{"compound": "InGaO₃", "space_group": "Cmc2₁", "method": "r2SCAN+D3(BJ)", "volume [Å³ per atom]": 12, "observed": "InGaO3 (P63/mmc): volume = 11.42 Å³/atom (diffraction)"}
{"compound": "Ag₂SiS₃", "space_group": "P2₁/c", "system": "platinum atom occupying a silver lattice site (4-fold site), 12.5% Pt-doped", "method": "r2SCAN+D3(BJ)", "remark": "doubtful", "calculated widest gap near the Fermi level [eV]": 0.810}
{"compound": "Ba2Ir2BGe2", "space_group": "C2/m", "system": "(010) surface, 4.3 Å film", "method": "r2SCAN", "work function [eV]": 3.6}
{"compound": "In₅AlPSb₅", "space_group": "P1", "system": "neutral indium vacancy (site 5 of 5), 36-atom supercell", "method": "LDA", "calculated gap between filled and empty levels [eV]": 0.000}